DFT results

1. Mo4SSe5Te2 in P3m1, P3m1 order with 15% unlike pairs: LDA (remark: doubtful: it includes the strain energy of another functional's geometry) E_f -0.60 eV atom⁻¹
2. ε-FeSi in P2_13, -1% biaxial strain in the (111) plane: PBE0 calculated smallest direct gap 2.264 eV [measured: unstrained FeSi (cubic FeSi (B20), P213): smallest direct gap 0.07 eV (single crystal, 7 K, spectroscopic ellipsometry)]